Calculated properties

Pd3Sb2S8 in P-3m1 by HSE06+D3(BJ) → calculated direct gap Eg,dir 1.924 eV, mh* (harmonic average over directions) 1.548 m₀
face-centered cubic Ar by sX-LDA → calculated direct gap Eg,dir 9.721 eV [experiment: band gap 14.17 eV (solid, Wannier exciton series limit, exciton absorption spectra)]
SiSSe in P2_1/c, uniaxial [001] strain of +1% by rev-vdW-DF2 → calculated direct gap Eg,dir 2.596 eV
Hg3ZnS2Se2 in Cmm2, uniaxial strain ∥ [100]: -3%, transverse dimensions constant by HSE → calculated direct gap Eg,dir 0.662 eV
Al4BPAs4 in Imm2, lattice fixed to that of Ga4BPAs4 by GW (G₀W₀@r2SCAN) → calculated direct gap Eg,dir 1.498 eV
Pb3CdTe4 in P-43m, on the lattice of Pb3ZnTe4 by HSE → calculated direct gap Eg,dir 1.208 eV
Na2AlBSe4 in I-4 by r²SCAN → calculated direct gap Eg,dir 3.351 eV
BaP2O4H4 in Ccce, uniaxial strain ∥ [001]: +1%, transverse dimensions constant by DD-r2SCANH → calculated direct gap Eg,dir 8.543 eV
ScIn2Ga2N5 in Immm by TM → calculated direct gap Eg,dir 1.055 eV
Sr2La2ZnW2O12 in R-3 by OFR2 → calculated direct gap Eg,dir 3.312 eV
SnGeBi4Se8, two-dimensional structure, ε_biax = +1% in plane by mTASK → calculated direct gap Eg,dir 0.527 eV
CO2 in P42/mnm by PBEsol0 → calculated direct gap Eg,dir 9.458 eV
K2TiBr4I2 in C2/m, at a pressure of 1.5 GPa by GGA-PBEsol → calculated direct gap Eg,dir 1.096 eV
wurtzite CdTe in P6_3mc by B3LYP → calculated direct gap Eg,dir 1.668 eV [experiment: CdTe (P63mc): band gap 1.47 eV (film, UV-Vis absorption)]
BaAl2TiO6 in R32 by HSE → calculated direct gap Eg,dir 3.094 eV, mh* (harmonic average over directions) 1.010 m₀
chalcopyrite AgInS2, uniaxial [110] strain of -1% by HSE → calculated direct gap Eg,dir 1.555 eV, mh* (harmonic average over directions) 0.438 m₀ [experiment: unstrained AgInS2 (chalcopyrite, I-42d): band gap 1.87 eV (direct)]